DFT results

PET-OMat-S (machine-learned potential) gives Ba2IrO6Sc (space group Fm-3m) a speed of sound (longitudinal, polycrystalline) of 5.992 km/s, a transverse wave speed cT in a polycrystalline solid of 3.422 km/s and a θD^el of 470.5 K. SevenNet-0 (machine-learned potential) predicts that half-Heusler NiSbSc has a speed of sound (longitudinal, polycrystalline) of 4.605 km/s, a transverse wave speed cT in a polycrystalline solid of 2.190 km/s and a θD^el of 274.1 K. DFT-r2SCAN predicts that CuSn2 (space group Fm-3m) (using the IrSn2 cell parameters) has a speed of sound (longitudinal, polycrystalline) of 3.604 km/s, a transverse wave speed cT in a polycrystalline solid of 1.312 km/s and a θD^el of 159.5 K. SevenNet-l3i5 (machine-learned potential) gives F3KPb (space group Pm-3m) a speed of sound (longitudinal, polycrystalline) of 3.798 km/s, a transverse wave speed cT in a polycrystalline solid of 1.913 km/s and a θD^el of 225.5 K. DFT-r2SCAN predicts that Co5Mo (space group Cmmm) has a speed of sound (longitudinal, polycrystalline) of 6.020 km/s, a transverse wave speed cT in a polycrystalline solid of 3.281 km/s and a θD^el of 484.9 K. DFT (LDA) predicts that MgCa (space group Pm-3m) has a speed of sound (longitudinal, polycrystalline) of 5.167 km/s, a transverse wave speed cT in a polycrystalline solid of 2.902 km/s and a θD^el of 313.4 K. MACE-MPA-0 (machine-learned potential) predicts that fcc silver has a speed of sound (longitudinal, polycrystalline) of 3.437 km/s, a transverse wave speed cT in a polycrystalline solid of 1.624 km/s and a θD^el of 207.6 K. As measured, Ag (Fm-3m) has a longitudinal speed of sound of 3.6 km/s (approximate), a transverse speed of sound of 1.677 km/s (298 K) and a Debye temperature of 220 K (fcc). EAM (force field) gives L12 AuNi3 a speed of sound (longitudinal, polycrystalline) of 4.116 km/s, a transverse wave speed cT in a polycrystalline solid of 1.992 km/s and a θD^el of 288.2 K. DFT-PBEsol gives Hf2N4VZr (space group Pmmm) a speed of sound (longitudinal, polycrystalline) of 6.743 km/s, a transverse wave speed cT in a polycrystalline solid of 3.885 km/s and a θD^el of 579.2 K. PET-OMat-S (machine-learned potential) predicts that BaPtSn (space group P213) has a speed of sound (longitudinal, polycrystalline) of 3.003 km/s, a transverse wave speed cT in a polycrystalline solid of 1.333 km/s and a θD^el of 141.9 K. PET-MAD-S 1.6 (machine-learned potential) gives potassium hexaboride (KB6) (space group Pm-3m) a speed of sound (longitudinal, polycrystalline) of 10.02 km/s, a transverse wave speed cT in a polycrystalline solid of 6.276 km/s and a θD^el of 934.4 K. SevenNet-0 (machine-learned potential) predicts that CaMgCo4 (space group F-43m) has a speed of sound (longitudinal, polycrystalline) of 4.827 km/s, a transverse wave speed cT in a polycrystalline solid of 2.155 km/s and a θD^el of 297.4 K. MACE-MPA-0 (machine-learned potential) gives MoMnRuZn (space group F-43m) a speed of sound (longitudinal, polycrystalline) of 5.459 km/s, a transverse wave speed cT in a polycrystalline solid of 2.591 km/s and a θD^el of 360.1 K. DFT-PBEsol predicts that PdCo2Pt5Ni2 (space group P2/m) has a speed of sound (longitudinal, polycrystalline) of 4.869 km/s, a transverse wave speed cT in a polycrystalline solid of 2.516 km/s and a θD^el of 353.9 K. PET-OMat-S (machine-learned potential) predicts that TiMnPtAl (space group F-43m) has a speed of sound (longitudinal, polycrystalline) of 5.789 km/s, a transverse wave speed cT in a polycrystalline solid of 3.254 km/s and a θD^el of 450.4 K. MACE-MPA-0 (machine-learned potential) gives CuIr3Mn4Rh4Si4 (space group P-43m) a speed of sound (longitudinal, polycrystalline) of 4.879 km/s, a transverse wave speed cT in a polycrystalline solid of 1.786 km/s and a θD^el of 254.5 K.